Simulation summary

HfTi3O8 in Cmmm (+1.5% equibiaxial strain in (010)) was studied in GGA-PBEsol, where its distance from O to its farthest first-shell neighbor equals 2.079 angstrom and its out-of-plane strain ε_⊥ for the (010) orientation equals -0.491 %. CrVS4 in P2/m (-4.5% equibiaxial strain in (001)) was studied in PBE+D3(BJ), where its largest single-site spin moment (m_max) equals 1.292 μ_B and its direction-averaged in-plane stress σ_ip (positive for tension) equals -7.771 GPa. Within GFN1-xTB (tight binding), SiGe7 in Pmm2 is found to have a mean atomic volume of 24.0 Å³/atom. Cd3HgS3Se in Pm was studied in SevenNet-l3i5 (machine-learned potential), where its VRH shear modulus G equals 14.76 GPa and its polycrystalline Young's modulus (Hill) equals 40.37 GPa. Within DFT-LDA, Ruddlesden–Popper Ba3Sn2O7 (remark: doubtful: it includes the strain energy of another functional's geometry) is found to have a ΔE_f of -2.68 eV/atom. Experiment gives CaNi2 (Fd-3m) at ambient pressure a band gap of 0 eV (a metal, no gap). Within AM05, C15 CaNi2 (pressure: 1.5 GPa) is found to have a calculated band-gap energy of 0.00 eV. Within GGA-PBEsol, a sheet of MoS2 is found to have a mean nearest-neighbour distance of 2.397 angstrom, a thickness t measured between outermost atomic centres of 3.451 angstrom, a cell parameter a of 3.132 angstrom, a b-axis lattice constant of 5.655 angstrom and an average Mo-site bond length (8 nearest neighbors) of 2.502 angstrom. TiTaMn4 in C2/m was studied in GGA-PBE, where its mean atomic volume equals 12.9 Å³/atom. Within r2SCAN+D3(BJ), orthorhombic diantimony triselenide in Pnma (+3% equibiaxial strain in (100), other strain components zero) is found to have a harmonic mean of the directional hole effective masses of 0.671 mₑ, a strain energy per atom of 11.66 meV/atom and a direction-averaged in-plane stress σ_ip (positive for tension) of 2.123 GPa. Within SCAN, GaSb (gallium(III) antimonide) in P4/mmm (remark: doubtful) is found to have a mean Fermi speed of 8.848 10⁵ m/s. LuPb2NbO6 in P4/mmm was studied in r²SCAN, where its mean atomic volume equals 14.4 Å³/atom. Within revPBE, NaYSi2O6 in P4/mmm (pressure: 4 GPa) is found to have a calculated lowest direct band-gap energy E_dir of 5.402 eV. Cu2MnSnSe4 (copper manganese tin selenide) in Amm2 was studied in GGA-PBE, where its net spin moment equals 0.55 μB per atom. Within PBEsol+D3, HgZn2Sn3P6 in P-4m2 is found to have a calculated band-gap energy of 0.00 eV. GeSSe in P3m1 (uniaxially strained by -0.5% along [1-100]) was studied in PBE+D3(BJ) (remark: without LO-TO splitting), where its maximum zone-center phonon frequency (no LO-TO splitting) equals 350 cm-1. P2O3 (phosphorus(III) oxide) in Fd-3m was studied in r2SCAN+D3(BJ) (remark: without LO-TO splitting), where its maximum zone-center phonon frequency (no LO-TO splitting) equals 903 cm-1. Within rev-vdW-DF2, Pb3P2As4Cl4 in P3m1 is found to have a mean atomic volume of 26.7 Å³/atom. Within r²SCAN, BiCuSeO in P4/nmm (at 2.5 GPa) is found to have a softest optical mode frequency at q = 0 (negative if unstable) of 40.00 cm-1. Within PET-OMat-S (machine-learned potential), Ta2NbN3 in P-6 (-2.4% equibiaxial strain in (0001)) is found to have a strain energy per atom of 27.44 meV/atom and a direction-averaged in-plane stress σ_ip (positive for tension) of -16.16 GPa. Within GGA-PBEsol, AuCu3-type YIn3 in Pm-3m is found to have a longitudinal sound velocity v_l (polycrystalline) of 3.726 km s⁻¹, a v_t (polycrystal) of 2.021 km s⁻¹ and a Debye temperature from elastic constants of 234.1 K. Within MACE-MPA-0 (machine-learned potential), MnGeO3 (manganese metagermanate) in R3c (-3.6% equibiaxial strain in (0001), other strain components zero) is found to have a strain energy per atom of 43.06 meV/atom and a direction-averaged in-plane stress σ_ip (positive for tension) of -19.76 GPa. Within GFN1-xTB (tight binding), Ti6CN5 in C2/m (+1.5% equibiaxial strain in (001)) is found to have a mean atomic volume of 9.5 Å³/atom. RhCu in Cmmm was studied in PET-OMat-S (machine-learned potential), where its mean atomic volume equals 13.4 Å³/atom. SnZnO2 in R3m was studied in MACE-MPA-0 (machine-learned potential) (remark: without LO-TO splitting), where its maximum zone-center phonon frequency (no LO-TO splitting) equals 516 cm-1. CdHg2Te3 in C2 (uniaxially strained by +0.75% along [100]) was studied in PBE+D4, where its harmonic mean of the directional hole effective masses equals 0.553 mₑ. When Ba2CaWO6 (I4/m) is measured, the volume is 14.81 Å³/atom (diffraction). Within GGA-PBEsol, Ba2CaWO6 (barium calcium tungsten oxide) in I4/m is found to have a mean atomic volume of 14.7 Å³/atom. Within GGA-PBE, 3R-copper indium oxide is found to have an elastic stiffness c33 of 303.0 GPa and an elastic stiffness c44 of 18.23 GPa. Within revPBE+D3(BJ), InGa3Se4 in P3m1 is found to have a ΔE_f of -0.55 eV/atom. LiCaCrF6 in P-31c was studied in PBEsol+U, where its net spin moment equals 0.33 μB per atom. A free-standing 2D crystal of GeBi2Te4 (+2% uniaxial strain along the shortest lattice vector) was studied in r²SCAN, where its electron effective mass equals 0.11 mₑ. AlGa3P2Sb2 in Cm was studied in r2SCAN+rVV10, where its N(E) within ~0.2 eV of E_F equals 0.294 states/eV per atom. A sheet of SnO (+1.5% uniaxial strain in its plane, at right angles to a shortest lattice vector) was studied in DFT-LDA, where its ionisation energy equals 5.58 eV.